Task: estimate the PBE0@PBE result for lutetium tantalate in Pmn2₁, orthorhombic.
Answer: calculated band gap 7.0 eV

Task: estimate the GLLB-SC result for AlBN₂ in P3m1, trigonal.
Answer: calculated band gap 6.4 eV

Task: estimate the RPBE result for MnFePt₂ in I4̄m2, tetragonal (-1.5% [001] uniaxial strain, lateral dimensions fixed).
Answer: calculated band gap 0.0 eV

Task: estimate the HSE06 hybrid DFT result for CdHgZn₂S₄ in P3m1, trigonal (under biaxial strain of -1% in the (0001) plane).
Answer: calculated band gap 1.7 eV

Q: What does r2SCAN meta-GGA give for Hf₂CO₂ in I4/mmm, tetragonal?
A: The calculated band gap is 0.0 eV.

Task: estimate the HSE06@PBE result for LuAP in P6₃/mmc, hexagonal.
Answer: calculated band gap 5.4 eV

Task: estimate the GW (G₀W₀@LDA) result for indium(I) iodide in Cmcm, orthorhombic.
Answer: calculated band gap 2.0 eV

Task: estimate the HSE06 hybrid DFT result for Ag₂TaNbO₆ in R3, rhombohedral.
Answer: calculated band gap 3.4 eV

Task: estimate the HSE06 hybrid DFT result for SrPbTi₂O₆ in P4/mmm, tetragonal (under biaxial strain of +1.2% in the (001) plane).
Answer: calculated band gap 3.3 eV
Experiment gives Pb0.5Sr0.5TiO3 (alloy) an optical gap of 3.55 eV (film).

Task: estimate the r²SCAN0 result for Cs₂SiS₄ in C2/m, monoclinic (in the unit cell of Cs₂SiSe₄).
Answer: calculated band gap 4.8 eV

Task: estimate the DFT-LDA result for InGa₃N₄ in P4̄m2, tetragonal ((001)-plane biaxial strain: +2.4%, cell clamped out of plane).
Answer: calculated band gap 0.7 eV
In experiments on In0.25Ga0.75N (alloy, wurtzite, P63mc), the band gap is 2.71 eV (film, spectroscopic ellipsometry).

Q: What does HSE06 hybrid DFT give for cubic cadmium telluride (-1.2% uniaxial strain parallel to [111])?
A: The calculated band gap is 1.3 eV.
Experiment gives unstrained CdTe (F-43m) a band gap of 1.5 eV (bulk).

Q: What does DFT-LDA give for TiTaNbRu₃ in Amm2, orthorhombic?
A: The calculated band gap is 0.0 eV.

Task: estimate the HSE06 hybrid DFT result for α-boron (under biaxial strain of -0.8% in the (101̄0) plane).
Answer: calculated band gap 2.0 eV
In experiments on unstrained B (β-rhombohedral, R-3m), the band gap is 1.56 eV.

Q: What does DFT-LDA give for cubic sodium selenoantimonate (under biaxial strain of +1% in the (001) plane)?
A: The calculated band gap is 0.8 eV.

Q: What does DFT (PBEsol) give for Ni10Zn3Si3 in Amm2 (+1.5% biaxial strain in the (010) plane)?
A: The calculated band gap is 0.0 eV.